| crystal | space group | case | expt. | method | remark | result |
|---|---|---|---|---|---|---|
| (101) surface of α-cristobalite SiO$_2$ with 4.9 Q³ silanols per nm² | - | reaction O-SiH2(NEt2)* + H → O-SiH2(NEtCHMe)* + H2 (hydrogen abstraction by a radical; following O-H* + SiH2(NEt2)2 → O-SiH2(NEt2)* + HNEt2; the grafted Si is bonded to one O of the surface), simulation cell of area 1.63 nm² | - | r2SCAN+rVV10 | - | H-H distance at the transition state (a bond that the reaction forms) 1.09 Å; TS bond length of the scissile C-H bond 1.23 Å; lower limit of the transition-state imaginary vibrational frequency 763 1/cm |
| step WOCl$_4$* + H* → WOCl$_3$* + HCl* on the Si-terminated (112) facet of the tetragonal phase of WSi$_2$ | - | - | - | rev-vdW-DF2 | this method puts whole depositions too far uphill; the surface itself rearranges | ΔE$_{rxn}$ (species adsorbed separately) 0.65 eV |
| H_O in a-InGaZnO$_4$ (cooling rate 3 K/ps) | - | electron chemical potential at the CBM, 22 sampled sites that can bind excess electrons | - | HSE | a learned potential made the glass; not checked against measurements | percentage of sites whose stable charge state is +1 100 % |
| diamond cubic Si | Fd-3m | Ge on Si's site next to Zn on Si's site, charge -1, spin 1/2, about Cs symmetry, nucleus: Si with 4 Si at 2.35 to 2.36 Å, 5.95 Å from the atom with the most spin, mean of 2 alike | - | HSE | sensitive to the k-mesh | local spin population from Voronoi analysis 0.028 electrons; l = 0 projected spin population in the atom's PAW sphere 0.002 electrons; N$_p$↑ − N$_p$↓ in the atom's PAW sphere 0.011 electrons; d-projected spin magnetization within the atom's PAW sphere 0.001 electrons |
| amorphous TiO2 with 4.1 OH per nm² | - | reaction O-H* + Hf(NMe2)4 → O-Hf(NMe2)3* + HNMe2 (Hf(NMe2)4 = tetrakis(dimethylamido)hafnium) at a full inhibitor layer of pyridine (bound by pyridine + H* → C5H6N*; 1.4 per nm²), 1.46 nm² cell, gas at 10 Pa | - | transition-state theory on HSE06-D3(BJ)//r2SCAN+rVV10 | not checked against measurements; from a constrained structure, not a true saddle; includes a rearrangement of the surface; one patch of a glass that a learned potential made; the reference layer relaxed to a lower form; with estimated vibrations | log10 of the reverse rate constant in s⁻¹ at 250 °C 4.1 |
| bare RuAl(110) surface | - | surface Ru atom (bonded to 6 Al and 4 Ru, and to 2 C of the adsorbate; 0.2 Å above the adsorbate-free surface's top heavy atom) beside intact adsorbed W(CO)6, 1.00 nm⁻² coverage | - | r2SCAN ΔSCF on r2SCAN+rVV10 geometries | its lab check passed, but had no case like this; at best metastable, as a reacted form is lower | Ru 3d5/2 CLS relative to the substrate component 0.58 eV; initial-state Ru 3d5/2 chemical shift referenced to the substrate signal 0.51 eV; screening component of the substrate-referenced ruthenium 3d5/2 binding-energy shift 0.07 eV |
| gas-phase EI fragmentation pathway InHI + e⁻ → InI + H⁺ + 2e⁻ | - | - | - | r2SCAN-D4//ωB97X-D3(BJ) | not checked against measurements | thermochemical threshold at 0 K 14.61 eV |
| Pca2₁ HfO$_2$ with 6.25% Ti on the cation sites | - | Hf$_{30}$Ti$_2$O$_{64}$ SQS (one configuration), (111) film strained biaxially by 0%, collective polarization reversal with role reversal of polar and spacer layers | - | r2SCAN+rVV10 | not checked against measurements | polarisation switching barrier 74.9 meV per formula unit; total energy change on polarization reversal with the dopant configuration frozen 0.0 meV per formula unit; spontaneous polarisation along c, taken as half the switched charge 54.0 μC/cm2; out-of-plane spontaneous polarization 31.5 μC/cm2 |
| alpha-aluminium oxide | R$\bar{3}$c | point defect Rh$_{\mathrm{Al}}$, M$_{tot}$ = 2 μ_B at q = +2, M$_{tot}$ = 1 μ_B at q = +1 | - | DD-r2SCAN | - | total mass-weighted distortion ΔQ (+2/+1) 1.10 amu^½ Å; maximum atomic displacement between charge states +2 and +1 0.13 Å |
| the product complex of the gas-phase ligand exchange TaBr5 + Al(CH3)2Cl → TaBr4Cl + Al(CH3)2Br | - | singlet | - | PBE0-D3(BJ)//ωB97X-D3(BJ) | not checked against measurements | relative enthalpy ΔH at 298 K (isolated reactants taken as zero) -95.1 kJ/mol |
| amorphous In-Zn-O with In:Zn = 1:3 | - | O atom (bonded to 1 In and 3 Zn; 2.93 Å from the defect) at an O vacancy holding one H (charge +1; as H on metal; the missing O was bonded to 3 In and 1 Zn; nearest metals Zn at 2.0 Å, In at 2.1 Å, In at 2.2 Å, In at 2.7 Å and Zn at 2.8 Å) | - | r²SCAN | such values missed their lab check; a learned potential made the glass | C_Q(¹⁷O) 3.16 MHz; η (EFG) 0.63 |
| WCl6 | R-3 | - | volume = 25.50 Å³/atom (diffraction) | rev-vdW-DF2 | has imaginary modes | average volume per atom 25.8 Å³ per atom |